First-principles data

trigonal BaSn₂Te₃ (space group P3̄m1, #164) was studied in HSE06, where its computed band gap equals 0.97 eV.
hexagonal CaIrO₃ (space group P6₃22, #182) (+1.5% equibiaxial strain in (0001)) was studied in r2SCAN+SOC, where its computed band gap equals 0.00 eV. As measured, unstrained CaIrO3 (post-perovskite, Cmcm) has a band gap of 0.34 eV (resistivity).
Within HSE06, monoclinic La₄PTe₂Se (space group P2/m, #10) is found to have a computed band gap of 0.00 eV.
Within SCAN, hexagonal SnZnSSe (space group P6₃mc, #186) is found to have a computed band gap of 0.92 eV.
Within MS2, SnSe (space group I4/m) (at 2 GPa) is found to have a computed band gap of 0.51 eV. In the lab, SnSe (Pnma) at ambient pressure shows a band gap of 0.86 eV (300 K, indirect).
trigonal Ga₂Sc₄N₃P₃ (space group P3m1, #156) was studied in HSEsol, where its computed band gap equals 0.93 eV.
Within HSE06, monoclinic Cu₄SnGeTe₆ (space group Cm, #8) (under uniaxial strain of +1% in the [010] direction) is found to have a computed band gap of 0.00 eV.
tetragonal CrAg₂ (space group I4/mmm, #139) was studied in rev-vdW-DF2, where its computed band gap equals 0.00 eV.
Within SCAN+rVV10, RbFeCl3 (space group Pm-3m) (-0.75% uniaxial strain along [001]) (remark: doubtful: the cells may be in different spin or electronic states, so their differences needn't come from the stated change) is found to have a computed band gap of 0.00 eV.
Within PBEsol, Ga2Al6N4Sb3As (space group Cm) (+4.5% uniaxial strain along [010]) is found to have a computed band gap of 0.00 eV.
monoclinic V₂TeSe₆ (space group C2/m, #12) was studied in HSE06, where its computed band gap equals 0.00 eV.
orthorhombic Mn₃B₄ (space group Immm, #71) (under biaxial strain of +2% in the (010) plane, other dimensions fixed) was studied in r2SCAN, where its computed band gap equals 0.00 eV. When unstrained Mn3B4 (Immm) is measured, the band gap is 0 eV (metallic, no gap).
tetragonal Hf₃WO₈ (space group P4̄m2, #115) was studied in optB88-vdW, where its computed band gap equals 0.00 eV.
CaAsS3 (space group R-3) was studied in HSE06+D3(BJ), where its computed band gap equals 3.08 eV.
Within CAM-B3LYP, C2H6Hg (space group P21/c) is found to have a computed band gap of 8.16 eV.
Within PBEsol, tetragonal Co₂AuSn (space group P4/mmm, #123) is found to have a computed band gap of 0.00 eV.
tetragonal MgZnGeSiAs₄ (space group I4̄, #82) was studied in MS1, where its computed band gap equals 1.38 eV.
orthorhombic SrNbNO₂ (space group Ima2, #46) was studied in HSE06, where its computed band gap equals 2.73 eV. In the lab, SrNbNO2 (alloy, I4/mcm) shows a band gap of 1.9 eV (optical absorption edge).
SiGe2C (space group P3m1) was studied in HSE06, where its computed band gap equals 0.00 eV.
Within r2SCAN, hexagonal CaCdPH (space group P6₃mc, #186) is found to have a computed band gap of 1.47 eV.
triclinic C₁₈H₁₀Cl₂O₂Se₂ (space group P1̄, #2) was studied in r2SCAN0, where its computed band gap equals 2.68 eV.
PuAl3 (space group Pm-3m) was studied in HSEsol, where its computed band gap equals 0.00 eV.
Within WC, tetragonal ZnSc₂GeO₆ (space group P4/mmm, #123) (constrained to the ZnIn₂GeO₆ lattice) is found to have a computed band gap of 0.00 eV.
rhombohedral HfNb₃O₈ (space group R3̄m, #166) was studied in HSE06, where its computed band gap equals 0.00 eV.